Calculated properties

GGA-PBEsol predicts that rock-salt titanium(III) nitride (#225) (compare: elements) has a V0 (PBEsol) of 9.29 Å³/atom and an E_f (PBEsol) of -1.920 eV atom⁻¹. When TiN (Fm-3m) is measured, the volume is 9.51 Å³/atom (diffraction) and the formation enthalpy is -336 kJ/mol (NaCl type, 298 K).
GGA-PBEsol gives α-PtO2 (P-3m1) (compare: structure) a V0 (PBEsol) of 12.60 Å³/atom and an E_f (PBEsol) of -0.536 eV atom⁻¹. In the lab, PtO2 (phase not stated) shows a formation enthalpy of -134 kJ/mol, or -0.464 eV/atom (298 K).
GGA-PBEsol gives Cs3CrO4F (#140) (compare: mixture) a V0 (PBEsol) of 21.25 Å³/atom and an E_f (PBEsol) of -2.214 eV atom⁻¹.
GGA-PBEsol gives BaSrTh2O6 (#11) (compare: mixture) a V0 (PBEsol) of 17.24 Å³/atom and an E_f (PBEsol) of -3.404 eV atom⁻¹.
GGA-PBEsol predicts that Li5Nd3C2 (#123) (compare: mixture) (remark: 4f levels left out) has a V0 (PBEsol) of 22.55 Å³/atom and an E_f (PBEsol) of -0.031 eV atom⁻¹.
GGA-PBEsol predicts that YAc3Te6 (#167) (compare: mixture) has a V0 (PBEsol) of 34.39 Å³/atom and an E_f (PBEsol) of -1.523 eV atom⁻¹.
GGA-PBEsol predicts that Ca2SiB7 (#26) (compare: mixture) has a V0 (PBEsol) of 11.39 Å³/atom and an E_f (PBEsol) of -0.413 eV atom⁻¹.
GGA-PBEsol predicts that CsTcH8 (#9) (compare: mixture) has a V0 (PBEsol) of 10.66 Å³/atom and an E_f (PBEsol) of -0.163 eV atom⁻¹.
GGA-PBEsol predicts that Li2AuCl3 (#166) (compare: mixture) has a V0 (PBEsol) of 19.14 Å³/atom and an E_f (PBEsol) of -1.301 eV atom⁻¹.
GGA-PBEsol gives Ca2PtAu (Fm-3m) (compare: structure) a V0 (PBEsol) of 21.44 Å³/atom and an E_f (PBEsol) of -0.785 eV atom⁻¹.
GGA-PBEsol predicts that Ta2CN2 (#164) (compare: mixture) has a V0 (PBEsol) of 13.02 Å³/atom and an E_f (PBEsol) of -0.687 eV atom⁻¹.
GGA-PBEsol predicts that NaGaTi2O6 (#38) (compare: mixture) has a V0 (PBEsol) of 12.12 Å³/atom and an E_f (PBEsol) of -2.614 eV atom⁻¹.
GGA-PBEsol gives Hf2W2SiH5 (#129) (compare: mixture) a V0 (PBEsol) of 9.69 Å³/atom and an E_f (PBEsol) of -0.389 eV atom⁻¹.
GGA-PBEsol gives Ba2CrPaO6 (P4/mbm) (compare: structure) a V0 (PBEsol) of 14.28 Å³/atom, an E_f (PBEsol) of -2.993 eV atom⁻¹ and a largest magnetic moment on any atom in GGA-PBEsol of 2.29 μ_B.
GGA-PBEsol predicts that BaPd4Ge4 (#97) (compare: mixture) has a V0 (PBEsol) of 19.62 Å³/atom and an E_f (PBEsol) of -0.586 eV atom⁻¹.
GGA-PBEsol gives HfNiGe (#62) (compare: structure) a V0 (PBEsol) of 14.90 Å³/atom and an E_f (PBEsol) of -0.805 eV atom⁻¹.
GGA-PBEsol predicts that Sr4Lu6O13 (#11) (compare: mixture) has a V0 (PBEsol) of 14.01 Å³/atom and an E_f (PBEsol) of -3.332 eV atom⁻¹.
GGA-PBEsol predicts that PaB12 (#225) (compare: mixture) has a V0 (PBEsol) of 7.99 Å³/atom and an E_f (PBEsol) of -0.309 eV atom⁻¹.
GGA-PBEsol predicts that CaBe2Ge2-type YIr2Si2 (compare: structure) has a V0 (PBEsol) of 16.35 Å³/atom and an E_f (PBEsol) of -1.099 eV atom⁻¹. Experimentally, it has a volume of 16.12 Å³/atom (293 K, diffraction).
GGA-PBEsol gives CsLi2Ba2MgF9 (#194) (compare: mixture) a V0 (PBEsol) of 13.42 Å³/atom and an E_f (PBEsol) of -3.405 eV atom⁻¹.
GGA-PBEsol predicts that S-MgCuAl2 (compare: elements) has a V0 (PBEsol) of 16.17 Å³/atom and an E_f (PBEsol) of -0.183 eV atom⁻¹. Measurements on MgCuAl2 (Cmcm) find a volume of 16.55 Å³/atom (diffraction) and a formation enthalpy of -63.3 kJ/mol.
GGA-PBEsol gives BaHgSn (#194) (compare: mixture) a V0 (PBEsol) of 32.58 Å³/atom and an E_f (PBEsol) of -0.640 eV atom⁻¹. When it is measured, the volume is 33.17 Å³/atom (diffraction).
GGA-PBEsol gives AcAuN (#12) (compare: mixture) a V0 (PBEsol) of 21.52 Å³/atom and an E_f (PBEsol) of -0.752 eV atom⁻¹.
GGA-PBEsol predicts that Cs2Li4Mo3O12 (#1) (compare: elements) has a V0 (PBEsol) of 18.78 Å³/atom and an E_f (PBEsol) of -2.173 eV atom⁻¹.